First-principles data

1. Co9Ta2Ti (P4/mmm, No. 123): r²SCAN magnetization M 0.54 μ_B/atom
2. Zr2TaTc2C3 (I4/mmm): r²SCAN heat of formation -0.70 eV/atom
3. NiCs3O2 (P4_2/mnm, No. 136): r²SCAN volumetric mass density 4.88 g/cm3, decomposition energy ΔEd (compound minus competing phases) -8 meV atom⁻¹, atomisation energy per atom 3.18 eV/atom
4. Ir7Ni3 (C2/m, No. 12): r²SCAN magnetization M 0.49 μ_B/atom
5. ZnNbF6 (Cmmm): r²SCAN magnetization M 0.00 μ_B/atom
6. CoRuO5B (C222_1, No. 20): r2SCAN+U maximum on-site magnetic moment 2.68 μ_B, saturation magnetisation μ_0M_s 0.00 T
7. Au4NiS3 (P-1, No. 2): r2SCAN+rVV10 magnetization M 0.00 μ_B/atom
8. Ir3Co8FeB4 (Pm, No. 6): derived from the RPA on the volume (on r2SCAN's orbitals) RPA mass density 11.61 g/cm3
9. CoY4Si2 (P-6, No. 174): r²SCAN volumetric mass density 4.83 g/cm3, decomposition energy ΔEd (compound minus competing phases) 32 meV atom⁻¹, atomisation energy per atom 4.96 eV/atom, N(EF) 0.51 per eV per atom
10. CuNi3O4 (C2/m), (10-2) surface: r2SCAN+U γ_surf 0.93 J/m²
11. TiSr2SiO6 (P2_12_12_1, No. 19): r²SCAN cell volume per atom 13.7 A^3/atom
12. Ru2SeS3 (R-3, No. 148), (01-12) facet: r2SCAN+rVV10 (remark: may be polar) γ_surf 1.73 J/m²
13. α-trititanium pentoxide: HSE06 calculated bandgap 1.50 eV [measured: Ti3O5 (C2/m): band gap = 0.3 eV (single crystal, 295 K, onset of optical conductivity from polarized reflectivity)]
14. Mn3GeB (Pm-3m, No. 221): r²SCAN magnetization M 2.12 μ_B/atom
15. Cs2TlMnBr3Cl3 (I4/mmm): HSE06 calculated bandgap 0.65 eV
16. Re2BrCl7 (P2_1/c, No. 14): r2SCAN+rVV10 cell volume per atom 25.0 A^3/atom